Calculated properties

We ran DFT-PBE on N5 Sc3 Y2 (#12) and found that its lattice constant a is 10.99 Å, its lattice constant b is 3.305 Å and its lattice constant c is 8.110 Å.
When h-ScN (P63/mmc) is calculated with DFT-PBEsol, the lattice constant a is 3.690 Å and the lattice constant c is 4.454 Å.
We ran r²SCAN+D3(BJ) on Mo1 S4 Ta1 (#12) and found that its lattice constant a is 25.00 Å, its lattice constant b is 3.256 Å, its lattice constant c is 5.650 Å, its density is 6.003 g/cm³, its mean distance to the nearest neighbour is 2.422 Å and its β of the conventional cell is 103.0 °.
We ran DFT-PBE on Al1 In1 N3 Sc1 (#107) and found that its lattice constant a is 3.185 Å, its lattice constant c is 13.27 Å, its density is 5.645 g/cm³, its mean distance to the nearest neighbour is 2.088 Å and its mean distance from In to its 6 nearest neighbours is 2.272 Å.
We ran DFT-PBE on an O_N center (site 2 of 8) in Ge1 N8 Si5 (#6) (substituted fraction x = 1/16) and found that its lattice constant a is 7.775 Å, its lattice constant b is 2.975 Å, its lattice constant c is 7.840 Å, its mean distance from the doped site to its 3 nearest neighbours is 1.830 Å and its change in volume per atom is 1.539 %.
When As2 Ba1 Co2 (#139) is calculated with DFT-PBEsol, the lattice constant a is 3.821 Å, the lattice constant c is 12.77 Å, the density is 7.213 g/cm³, the mean distance to the nearest neighbour is 2.500 Å and the shortest distance between two atoms is 2.297 Å. As measured, it has a = 3.957, c = 12.67 Å (ThCr2Si2-type body-centred tetragonal, diffraction).
We ran DFT-PBE on Mn3Zn2Al (P4/mmm) and found that its lattice constant a is 2.748 Å, its lattice constant c is 10.67 Å, its density is 6.649 g/cm³, its mean distance to the nearest neighbour is 2.630 Å and its shortest distance between two atoms is 2.619 Å.
When a W_Mo center (site 1 of 2) in molybdenum mononitride (#194) ((0001)-oriented, in-plane biaxial strain of -0.8%, 1 of 16 sites doped) is calculated with DFT-PBEsol, the lattice constant a is 2.809 Å, the lattice constant c is 11.36 Å, the mean distance from the doped site to its 6 nearest neighbours is 2.112 Å and the change in volume per atom is 0.101 %.
When a Sn_As center (8-fold site) in As2 Cs1 Rb1 Si1 (#46) (substituted fraction x = 1/12) is calculated with DFT-PBEsol, the lattice constant a is 6.453 Å, the lattice constant b is 14.20 Å, the lattice constant c is 7.456 Å, the mean distance from the doped site to its 2 nearest neighbours is 2.612 Å and the change in volume per atom is 2.378 %.
When Co1 Ir2 Pt1 Si4 (#6) is calculated with DFT-PBEsol, the lattice constant a is 5.377 Å, the lattice constant b is 3.348 Å, the lattice constant c is 6.087 Å, the density is 11.38 g/cm³, the mean distance to the nearest neighbour is 2.354 Å and the mean distance from Co to its 10 nearest neighbours is 2.575 Å.
We ran DFT-r2SCAN on Ruddlesden–Popper Ba₃Zr₂O₇ and found that its lattice constant a is 4.203 Å and its lattice constant c is 21.85 Å.
When Al1 As3 In1 Sc1 (#156) is calculated with DFT-PBEsol, the lattice constant a is 3.850 Å and the lattice constant c is 9.475 Å.
We ran DFT-PBE on Y substituting for Mg in MgZnO2 (P3m1) (under -1% of biaxial strain in the (0001) plane, 1 in 9) and found that its lattice constant a is 3.267 Å, its lattice constant c is 5.364 Å, its mean distance from the doped site to its 4 nearest neighbours is 2.135 Å and its change in volume per atom is 1.975 %.
We ran DFT-PBEsol on a B_C center in C1 Si3 (#156) (substituted fraction x = 1/9) and found that its lattice constant a is 3.380 Å, its lattice constant c is 5.917 Å, its mean distance from the doped site to its 4 nearest neighbours is 2.045 Å and its change in volume per atom is 0.956 %.
When cubic antiperovskite Ca₃NSb is calculated with DFT-PBE, the lattice constant a is 4.874 Å, the density is 3.672 g/cm³, the mean distance to the nearest neighbour is 2.639 Å and the mean distance from Ca to its 2 nearest neighbours is 2.437 Å. In experiments on Ca3NSb (Pm-3m), a = 4.854 Å (cubic antiperovskite).
We ran rVV10 on WMoS2Te2 (P3m1) and found that its lattice constant a is 3.400 Å and its lattice constant c is 13.25 Å.